DFT results

| crystal | symmetry | system | experiment | method | calculated minimum direct energy gap [eV] |
|---|---|---|---|---|---|
| MoSSe | P-3m1, no. 164 | - | - | LDA (VWN) | 1.583 |
| aluminum nitride (AlN) | Fm-3m, no. 225 | - | AlN (F-43m): smallest direct gap = 5.93 eV (film, spectroscopic ellipsometry) | HSE06 hybrid DFT | 7.204 |
| Bi2Te3 | R-3m | - | smallest direct gap = 0.18 eV | DFT-LDA | 0.182 |
| RbLaO2 | R-3m | (11-20) surface, 5.6 Å film | - | HSE06@PBE | 2.706 |